DFT results

1. calcium ferrite-type SrIn2O4: TASK computed excess of the least direct gap over the band gap in TASK 0.06 eV
2. SmBiTe3 [R3m], (0001) surface: r2SCAN+rVV10 surface energy 0.17 J/m²
3. tetragonal As2O5: HSE formation energy -1.12 eV per atom; vs measured: As2O5 (P212121): formation enthalpy = -1.364 eV/atom
4. TaFeP [Pnma], (013) surface, no spin: r²SCAN work function 4.32 eV
5. MgC20N2F28 [P-1], (101) surface: r2SCAN+rVV10 surface energy 0.16 J/m²
6. Y2Zr2O7 [Fd-3m]: r2SCAN+rVV10 volume 13.0 Å³ per atom
7. orthorhombic MgGa2S4 [Imma]: r²SCAN volume 19.1 Å³ per atom; vs measured: MgGa2S4 (C2/c): volume = 20.81 Å³/atom (diffraction)
8. monoclinic Ca2MgAsN [P21/m]: the study of doping limits (r2SCAN, against HSE06's band edges) p-type doping limit above the valence-band top -0.16 eV, n-type doping limit below the conduction-band bottom -0.02 eV
9. orthorhombic Na2CuP [Cmcm]: r2SCAN+rVV10 volume 19.1 Å³ per atom; vs measured: volume = 20.05 Å³/atom (diffraction)
10. Li2AgSn2 [I41/amd], (101) surface: r²SCAN surface energy 0.68 J/m²
11. tetragonal Ca8Ti7GeO24 [I4/m]: HSE formation energy -3.14 eV per atom
12. triclinic Ba8ScRh7F40 [P-1]: HSE computed band gap with spin-orbit coupling 2.62 eV